formula & space group & case & method & remark & result & expt. \\
\hline
PbMg5TeSSe4 & Cm, monoclinic & - & DFT (r2SCAN) & - & mean bond length at the S site for 3-fold coordination 2.463 Å; mean bond length at the Te site for 3-fold coordination 2.725 Å & - \\
Sc2AlN3 (001) & Immm, orthorhombic & 13.7 Å thick & DFT (PBE) & - & ionisation energy 3.37 eV & - \\
r-BN & R3m & sheet, 2 layers & r2SCAN+rVV10 & doubtful & electron affinity (EA) 0.93 eV & BN (cubic, F-43m): electron affinity = -0.3 eV \\
europium(II) telluride (001) & Fm-3m, cubic & 15.9 Å thick & MACE-MPA-0 (machine-learned potential) & - & surface energy σ 0.33 J/m² & - \\
Ti2Pt2GeSi (11-20) & R3m, rhombohedral & 8.3 Å thick & r2SCANh & doubtful: the step to a band edge, which was taken from another method's bands, may not hold here & computed smallest valence-to-conduction band gap at the same k-point 0.556 eV & - \\
LiAgBi2I8 & C2/m & - & DFT-LDA & doubtful: it includes the strain energy of another functional's geometry & ΔE_mix vs. Imma AgBiI4 and Imma LiBiI4 -0.402 meV atom⁻¹ & - \\
alpha-sodium metaaluminate (11-20) & - & 4.3 Å thick & optB86b-vdW & - & electron affinity (EA) 2.63 eV & - \\
2H-aluminium phosphide (10-10) & - & 6.7 Å thick & r2SCAN+D4 & - & ionisation energy 5.98 eV & - \\
WRu3 (0001) & P63/mmc, hexagonal & 6.5 Å thick & DFT-LDA & - & DOS within ~0.2 eV of EF 1.069 states/eV per atom & - \\
ordered Sc0.75Al0.25N & Pm-3m, cubic & - & SevenNet-0 (machine-learned potential) & - & elastic Debye temperature θD 807.6 K & - \\
Mo4S5SeTe2 & Cm & sheet, 2 layers & rev-vdW-DF2 & doubtful & ionisation energy 4.56 eV & - \\
4H-ZnS & P63mc & - & SevenNet-l3i5 (machine-learned potential) & - & volume 20.3 Å3/atom & volume = 19.81 Å³/atom (4-layer polytype, diffraction) \\
tantalum(V) oxide & Pmmn, orthorhombic & - & revPBE & - & computed bandgap energy 2.11 eV & Ta2O5 (phase not stated): band gap = 4.0 eV \\
ordered W0.5Mo0.5S2 & - & 2D sheet & DFT (PBE) & - & E_f -0.69 eV per atom & - \\
Mg4ZnS3Se2 & Cm & - & DFT (PBEsol) & - & electron effective mass m* 0.21 mₑ & - \\
tribarium silicate & I4/mcm, tetragonal & - & DFT (PBEsol) & - & volume 16.2 Å3/atom & volume = 16.62 Å³/atom (diffraction) \\